Computed values

orthorhombic Sb2Se3 (Pnma)
functional: r²SCAN+rVV10
volume: 27.9 Å³/atom
observed: volume = 26.92 Å³/atom (diffraction)